rev-vdW-DF2 gives Ag₂FeS₄Si in Fmm2 (remark: doubtful: it includes the strain energy of another functional's geometry) a formation energy of -0.39 eV per atom.
HSEsol gives Cs2KCuF6 in Fm-3m a theoretical band gap of 4.16 eV.
r2SCAN gives Cd₃Cu₃S₂Se₄ in P-3m1 a formation energy of -0.38 eV per atom.
PBEsol predicts that CaSe₃Sn₂ in P-3m1 has a formation energy of -0.94 eV per atom.
LDA gives V4InC2Sb in P-6m2 a density of states within about 0.2 eV of the Fermi level of 0.743 states/eV per atom.
r2SCAN+SOC gives V2PdGa in P4/mmm a density of states within about 0.2 eV of the Fermi level of 0.886 states/eV per atom and a mean Fermi velocity of 3.419 10⁵ m/s.
r2SCAN predicts that InSbSn in P3m1 has a density of states within about 0.4 eV of the Fermi level of 0.356 states/eV per atom.
GW (G0W0@r2SCAN) predicts that ZnZrO3 in Pnma has a theoretical smallest direct gap of 4.709 eV.
r2SCAN+D3(BJ) gives copper in Fm-3m (under uniaxial strain of +2% in the [110] direction, other dimensions fixed) a density of states within about 0.2 eV of the Fermi level of 0.285 states/eV per atom, a mean Fermi velocity of 11.41 10⁵ m/s, a Drude plasma energy (mean over directions) of 9.255 eV, a resistivity times mean free path, ρλ (mean over directions) of 6.585 10⁻¹⁶ Ω m², an energy relative to the unstrained cell of 3.699 meV/atom and a uniaxial stress, positive in tension of 5.191 GPa. Measurements on unstrained Cu (Fm-3m) find a plasma energy of 8.7 eV (Drude fit with constant interband permittivity).
PBEsol gives CN₂O₂Y₂ in P-3m1 a static dielectric constant of 11.3.
PBEsol on HSE06 bands + SOC gives ordered AlP₀.₅Sb₀.₅ in P3m1 (biaxially strained by +2% in the (0001) plane) an electron mobility at 300 K (mean over directions) of 1598 cm²/(V s), an electron mobility at 300 K (in the strained plane, on average) of 1748 cm²/(V s), an electron mobility at 300 K (normal to the strained plane) of 1298 cm²/(V s), a hole mobility at 300 K (mean over directions) of 521.3 cm²/(V s), a hole mobility at 300 K (in the strained plane, on average) of 713.5 cm²/(V s) and a hole mobility at 300 K (normal to the strained plane) of 137.0 cm²/(V s).
PET-MAD-S 1.6 (machine-learned potential) predicts that B1 caesium fluoride (biaxially strained by +2.25% in the (001) plane) has a volume of 28.2 Å³ per atom. Experimentally, unstrained CsF (Fm-3m) has a volume of 27.11 Å³/atom (diffraction).
PBEsol predicts that Rb2KInI2Br2 in P2/m has a formation energy of -1.45 eV per atom.
HSE06 predicts that HgLi₂SSe₃Si in Cm (remark: without LO-TO splitting) has a highest zone-center phonon of 503 cm⁻¹.
RPA@r2SCAN predicts that NiRuSc₂ in P4/mmm has a formation energy of -0.58 eV per atom.
r2SCAN predicts that Ruddlesden–Popper O₇Sr₃Ti₂ has a formation energy of -3.40 eV per atom.